DFT results

According to DFT (r2SCAN), monoclinic NbYSe4 (C2/c) (biaxially strained by +0.75% in the (100) plane) has a mean atomic volume of 25.1 A^3/atom.

At the rVV10 level, triclinic C26H26S2 (P-1) (at 1 gigapascals) shows a mean atomic volume of 8.5 A^3/atom. Experiment gives C26H26S2 (P-1) at ambient pressure a volume of 9.44 Å³/atom (120 K, diffraction).

At the MACE-MPA-0 (machine-learned potential) level, hexagonal Ba3Sb2P (P-62m) shows a mean atomic volume of 39.9 A^3/atom.

According to PET-MAD-S 1.6 (machine-learned potential), Hg2Zn2S3Te (R3m) (+0.5% biaxial strain in the (11-20) plane) has a mean atomic volume of 24.8 A^3/atom.

At the hybrid DFT (HSE06) level, orthorhombic TiMg2O4 (Imma) (at 4 gigapascals) shows a mean atomic volume of 10.4 A^3/atom.

According to r2SCAN+D3(BJ), C5H8N4O4 (Cc) (at 4 GPa) has a mean atomic volume of 7.9 A^3/atom. Experiment gives C5H8N4O4 (Cc) at ambient pressure a volume of 9.56 Å³/atom (293 K, diffraction).

At the SevenNet-l3i5 (machine-learned potential) level, Sn4GeSiC2 (Pm) shows a mean atomic volume of 24.2 A^3/atom.

According to DFT (r2SCAN), orthorhombic Pt3RhCoLa (Imma) (remark: not the ground state) has a mean atomic volume of 17.9 A^3/atom.